First-principles data

* monoclinic SnMg2SiO6 (space group Cc), lattice fixed to that of Mg2GeSiO6: DFT (PBEsol) effective mass of electrons 0.38 m0
* alpha-zirconium: DFT (PBE) (remark: without LO-TO splitting) ω_max(Γ) 149 cm-1
* orthorhombic NiCoSrBaO5 (space group Pmmm), under 4 GPa pressure: DFT-LDA volume 12 Å^3/atom
* BiFeO3 (space group P4mm): rev-vdW-DF2 (remark: doubtful) directional harmonic mean hole mass ⟨1/m_h*⟩⁻¹ 1.947 m0
* rhombohedral AlIn6Sb7 (space group R3): DFT (PBE) enthalpy of formation -0.1 eV atom⁻¹
* hexagonal molybdenum monophosphide: DFT (PBEsol) volume 14 Å^3/atom; vs experiment: volume = 14.35 Å³/atom (diffraction)
* CdZnSnO4 (space group Imma), -1.5% uniaxial strain along [100]: DFT-LDA E_strain 1.096 meV per atom, stress along the uniaxial loading direction (positive for tension) -1.891 GPa
* tetragonal Ag5Cl4Br (space group I4/mmm): PET-OMat-S (machine-learned potential) lowest zone-center optical phonon frequency (negative if imaginary) 22.42 cm-1
* cubic caesium lead fluoride, under uniaxial strain of -0.5% in the [111] direction: DFT (PBE) calculated min. direct gap 2.850 eV
* CdI2-type iridium ditelluride, (11-20) plane strained biaxially by -0.75%: PBE+D3(BJ) volume 23 Å^3/atom; vs experiment: unstrained IrTe2 (C2): volume = 23.77 Å³/atom (100 K, diffraction)
* trigonal HfSiC2 (space group P3m1): DFT (PBEsol) volume 13 Å^3/atom
* tetragonal PbCu2PAs (space group P4mm), under 6 GPa pressure: DFT (PBE) electronic density of states near the Fermi level (within about 0.2 eV) 0.335 states/eV per atom
* orthorhombic nickel monosilicide (space group Pmmn): DFT (PBEsol) lowest zone-center optical phonon frequency (negative if imaginary) 171.3 cm-1
* CuAu-ordered Ga2SbAs (space group P-4m2): DFT (PBEsol) lowest zone-center optical phonon frequency (negative if imaginary) 58.68 cm-1
* rhombohedral Sn2Ag3Co3 (space group R3m), in the ferromagnetic phase: DFT-LDA calculated energy gap 0.0 eV
* rhombohedral perovskite potassium metaniobate: HSE06@PBE calculated energy gap 3.8 eV
* orthorhombic GeSi2O6 (space group C222), under uniaxial strain of +1% in the [001] direction: r2SCAN meta-GGA volume 15 Å^3/atom
* trigonal Al2Y3InN6 (space group P3m1): DFT (PBEsol) crystallographic density D_x 4.823 g/cm3, average nearest-neighbour interatomic distance 2.065 Å, cell parameter a 3.514 Å, unit-cell parameter c 16.73 Å, mean distance d_avg of the 4 nearest atoms from the Y site 2.207 Å
* In2SeS, atomically thin sheet, +2% in-plane uniaxial strain perpendicular to the shortest lattice vector: PBE0@PBE ionization potential 6.9 eV
* wurtzite MgSe (space group P63mc): HSE06 hybrid DFT calculated min. direct gap 3.651 eV; vs experiment: MgSe (zinc blende, F-43m): band gap = 4.05 eV (300 K)
* V2NbN3 (space group P-6): r2SCAN meta-GGA electronic density of states near the Fermi level (within about 0.2 eV) 0.263 states/eV per atom
* zircon-type ZrSiO4: HSE06@PBE calculated min. direct gap 7.157 eV
* Sc2O3 (space group R-3c): PET-MAD-S 1.6 (machine-learned potential) C44 93.17 GPa
* rhombohedral GaInO3 (space group R32), (0001) plane strained biaxially by +1.2%: DFT (PBE) effective mass of electrons 0.15 m0
* monoclinic AlGa3O6 (space group Cm), under uniaxial strain of +1% in the [010] direction: GFN1-xTB (tight binding) volume 11 Å^3/atom
* TlGa3AlN5 (space group R3m): r2SCAN meta-GGA (remark: doubtful: the gap is so narrow that the bands may be crossed or inverted) calculated min. direct gap 0.087 eV
* antifluorite dimagnesium plumbide, under 8 GPa pressure: MS2 electronic density of states near the Fermi level (within about 0.2 eV) 0.078 states/eV per atom
* Hg4S3Se (space group P3m1): Stillinger-Weber (force field) compression modulus 64 GPa
* YAlPAs (space group R3m), on the lattice of InAlPAs: PET-OMat-S (machine-learned potential) (remark: without LO-TO splitting) ω_max(Γ) 362 cm-1
* cubic strontium titanium trioxide (space group Pm-3m): GW (G0W0 from PBE) calculated energy gap 3.2 eV; vs experiment: band gap = 3.25 eV (perovskite, ellipsometry)
* tetragonal In4NPAs2 (space group P-42m), under 2 GPa pressure: DFT (PBEsol) volume 23 Å^3/atom
* Si5C4Ge (space group R3m): rev-vdW-DF2 enthalpy of formation 0.0 eV atom⁻¹